DFT results

Compound, Symmetry, System, lab value, Method, Remark, Result
parascandolaite (potassium trifluoromagnesate), -, -, "highest zone-centre phonon 457 cm⁻¹ (at room temperature, by far-infrared reflectivity, on a single crystal)", SCAN, without LO-TO splitting, highest phonon wavenumber at q = 0 (without LO–TO splitting) 498 1/cm
CsB3O5 (caesium triborate), No. 19, -, volume 13.35 Å³/atom (diffraction), PBE0, -, volume per atom 14.0 A^3/atom
In2Li2GeSe6, No. 9, -, -, BEEF-vdW, -, enthalpy of formation -0.70 eV per atom
TaPbSe2, No. 187, -, "Debye temperature 144 K (single crystal, calorimetric, low-temperature heat capacity)", DFT-r2SCAN, -, longitudinal wave velocity v_l 3.25 km s⁻¹; transverse acoustic velocity 1.61 km s⁻¹; Debye temperature (Θ_D) 167 K
NbBr5, P-1, on the r2SCAN+rVV10 structure, -, G0W0 from HSE06, -, "calculated smallest direct band-gap energy E_g,dir 3.32 eV"
triclinic thallium antimony disulfide, -, -, volume 26.66 Å³/atom (diffraction), vdW-DF-cx, -, volume per atom 25.9 A^3/atom
mullite-type Fe4Bi2O9, -, -, -, PBE+U, -, enthalpy of formation -1.62 eV per atom
Er2Ba3P4S16, No. 60, -, -, HSEsol, 4f levels left out, "calculated smallest direct band-gap energy E_g,dir 3.37 eV"
CsTa3O6(SeO3)2, P-3m1, -, "volume 15.47 Å³/atom (293 K, diffraction)", vdW-DF2, -, volume per atom 16.7 A^3/atom
Li2GeO3 (lithium metagermanate), No. 36, -, -, DFT-PBE, the highest of several in any direction, zone-centre longitudinal optic mode frequency 853 1/cm
zircon-type LuVO4, I41/amd, -, "a = 7.024, c = 6.232 Å (zircon type)", HSE06+D3, -, lattice constant a 6.980 Å; c-axis lattice parameter 6.179 Å
GaP (gallium monophosphide), -, -, "zone-centre LO phonon 403 cm⁻¹ (approximate, 430 nm particles with bulk-like spectrum, Raman scattering)", BLYP, -, highest Γ phonon frequency (with NAC) 362 1/cm; zone-centre longitudinal optic mode frequency 362 1/cm
vacancy-ordered double perovskite cesium hexabromotellurate(IV), No. 225, geometry from r2SCAN plus rVV10 nonlocal correlation, "optical gap 2.68 eV (powder, UV-visible absorption)", LC-ωPBE, -, calculated E_g 6.61 eV
YCsTe3O8, No. 148, -, "a = 7.377, c = 28.933 Å (298 K, diffraction)", HSE06+D3, -, lattice constant a 7.228 Å; c-axis lattice parameter 28.629 Å
wolframite-type magnesium molybdate, No. 13, -, -, revPBE, -, "lattice constant a 4.780 Å; unit-cell parameter b 5.842 Å; c-axis lattice parameter 4.959 Å; ∠(a, c) 90.22 degrees"
hauerite (manganese disulphide), No. 205, -, -, r²SCAN+D4, -, polycrystalline shear modulus G 40.6 GPa; isotropic modulus of elasticity E 102 GPa; polycrystalline Poisson's ratio ν 0.250; second-order elastic constant C11 127 GPa; second-order elastic constant C12 37.9 GPa; second-order elastic constant C13 37.9 GPa
Hf2SnC MAX phase, P63/mmc, -, "a = 3.321, c = 14.37 Å (211 MAX phase, hexagonal, powder, 300 K, energy-dispersive synchrotron XRD)", BEEF-vdW, -, lattice constant a 3.345 Å; c-axis lattice parameter 14.500 Å
karelianite (vanadium trioxide), -, -, -, revTPSS, in its own antiferromagnetic order, net spin moment 0.00 μB per atom
PbFCl-type strontium fluoride chloride, -, -, "a = 4.126, c = 6.958 Å (diffraction)", r²SCANh, -, lattice constant a 4.119 Å; c-axis lattice parameter 6.971 Å
orthorhombic antimony(III) selenide, No. 62, geometry from r2SCAN plus rVV10 nonlocal correlation, "band gap 1.2 eV (orthorhombic, 0 K, approximate)", G0W0 from HSE06, -, calculated E_g 1.57 eV
Heusler SnHfRu2, -, -, -, r²SCAN0, -, enthalpy of formation -1.00 eV per atom
BaZnF4 (barium zinc fluoride), No. 36, -, -, DFT (LDA), -, enthalpy of formation -3.33 eV per atom
Lu5Sn3, P63/mcm, -, -, revPBE+D3, -, volume per atom 25.4 A^3/atom
Ca12Al14O33 (dodecacalcium hepta-aluminate), No. 82, -, -, LAK, -, lattice constant a 12.037 Å; c-axis lattice parameter 11.935 Å
AgVO8I2, No. 56, -, -, DFT-HSE06, -, enthalpy of formation -0.79 eV per atom
Na2Be4B4O11, No. 1, using the r²SCAN-relaxed structure, -, TASK, -, "calculated smallest direct band-gap energy E_g,dir 7.89 eV"
Heusler AlTiNi2, -, -, -, optB88-vdW, -, volume per atom 12.7 A^3/atom
Cs3Bi2Br9, P-3m1, -, band gap 2.56 eV (undoped), "HSE06, corrected for spin-orbit coupling", -, "calculated smallest direct band-gap energy E_g,dir 2.48 eV"
HgSO4, Pmn21, -, "a = 6.581, b = 4.785, c = 4.821 Å (diffraction, on the paper's own axes)", HSE06+D3, -, lattice constant a 6.572 Å; unit-cell parameter b 4.776 Å; c-axis lattice parameter 4.829 Å
rock-salt lutetium(III) nitride, -, -, formation enthalpy -339 kJ/mol (rock salt), DFT-r2SCAN, -, enthalpy of formation -2.04 eV per atom
tetragonal Na3SbS4, P-421c, -, "a = 7.16, c = 7.291 Å (tetragonal, powder, structural analysis from earlier work)", vdW-DF3-opt2, -, lattice constant a 7.087 Å; c-axis lattice parameter 7.238 Å
Tl2TeBr6, P4/mnc, -, optical gap 2.06 eV (optical), DFT-r2SCAN, -, "calculated smallest direct band-gap energy E_g,dir 2.49 eV"